First-principles data

At the PBE level, VWC2 in Pmm2 shows a formation energy of -0.14 eV/atom.
According to SevenNet-0 (machine-learned potential), FeB-type YNi in Pnma has a volume of 20.2 A^3/atom. Measurements on it find a volume of 20.34 Å³/atom (diffraction).
According to LDA+U, ZnCdSe2 in P3m1 has an electron effective mass m* of 0.08 m_e.
According to HSE06, MnFeO3 in R3c (remark: not the ground state) has a magnetization M of 1.74 μB per atom.
At the AM05 level, hexagonal HgZnTe2 in P63mc shows a volume of 32.0 A^3/atom.
According to MACE-MPA-0 (machine-learned potential), Cs3TlCl6 in Fm-3m has a formation energy of -1.60 eV/atom.
According to LDA, 3C-SiC in F-43m (remark: doubtful: it includes the strain energy of another functional's geometry) has a relative energy vs. the P-6m2 polymorph of -2104 meV/atom.
At the PBEsol level, K2HF in P4/mmm (+3% biaxial strain in the (110) plane) shows a strain perpendicular to the (110) plane of -1.196 %.
According to PBE0@PBE, a two-dimensional crystal of WMoSe4 has an ionization potential (IP) of 5.76 eV.
At the PBEsol level, tetragonal Ba3Sn2 in P43212 (+0.5% uniaxial deformation along [001]) shows an energy difference ΔE with respect to the unstrained lattice of 0.107 meV/atom and a uniaxial stress σ (positive in tension) of 0.226 GPa.
According to PBEsol, cubic diamond (C) (remark: without LO-TO splitting) has a highest-frequency Γ mode without LO–TO splitting of 1307 1/cm. When C (Fd-3m) is measured, the highest zone-centre phonon is 1332 cm⁻¹ (diamond, single crystal, Raman).
According to LDA, CdSiAs2 in P3m1 (at 3 GPa) has an average DOS within approximately ±0.2 eV of the Fermi level of 0.351 states/eV per atom and a ⟨v_F⟩ of 4.511 10⁵ m/s.
At the LDA (VWN) level, Ni3Cu3Sn2 in Pm shows an average DOS within approximately ±0.2 eV of the Fermi level of 0.521 states/eV per atom.
At the HSE06 level, tetragonal Sr2ZrTiO6 in P4/mmm shows a computed E_g of 3.25 eV.
According to SevenNet-0 (machine-learned potential), monoclinic Pb4C3Ge in Cm has a Hill-averaged shear modulus G_H of 10.75 GPa and a Young's modulus (Voigt–Reuss–Hill average) of 29.68 GPa.
According to SevenNet-0 (machine-learned potential), Zr4CP4 in I4/mmm has a volume of 24.7 A^3/atom.
At the PBE+D3(BJ) level, 3R-TaS2 in R3m shows a calculated density of 7.248 g/cm3, an average distance from each atom to its closest neighbor of 2.466 Å, a lattice constant a of 3.300 Å, a c-axis lattice parameter of 17.86 Å and a minimum Ta–neighbor distance d_min of 2.465 Å. In experiments on it, a = 3.32, c = 17.94 Å (3-layer polytype, powder X-ray diffraction). In experiments on TaS2 (phase not stated), the density is 6.86 g/cm³.
At the PBEsol level, monoclinic TiGe3O8 in C2/m shows a formation energy of -2.11 eV/atom.
According to rSCAN, rhombohedral TiSiC2 in R3m has a hole effective mass m_h* harmonically averaged over directions of 1.371 m_e.
At the PBE level, monoclinic Ge3Si3N8 in Cc ((010) biaxial strain, ε = +3%) shows a volume of 12.2 A^3/atom.
According to PBE, CsCl-type PdIn (under biaxial strain of +3% in the (001) plane, other dimensions fixed) has a lowest zone-centre optic mode frequency (negative when imaginary) of 106.1 1/cm.
At the PBEsol level, In3GaAl2P6 in P3m1 shows a K_0 of 75 GPa.
According to PBE, perovskite SrVO3 ((110) biaxial strain, ε = -1%) has a calculated density of 5.409 g/cm3, an average distance from each atom to its closest neighbor of 2.082 Å, a min. O–1NN distance of 1.917 Å, a longest O bond length in the first coordination shell of 1.933 Å and a strain perpendicular to the (110) plane of 0.654 %.
According to PBEsol, tetragonal Fe2MnNi2 in I4mm (remark: doubtful) has a calculated density of 8.929 g/cm3, an average distance from each atom to its closest neighbor of 2.441 Å, a lattice constant a of 2.446 Å, a c-axis lattice parameter of 17.66 Å and an avg. NN distance at the Mn site (12 neighbors) of 2.453 Å.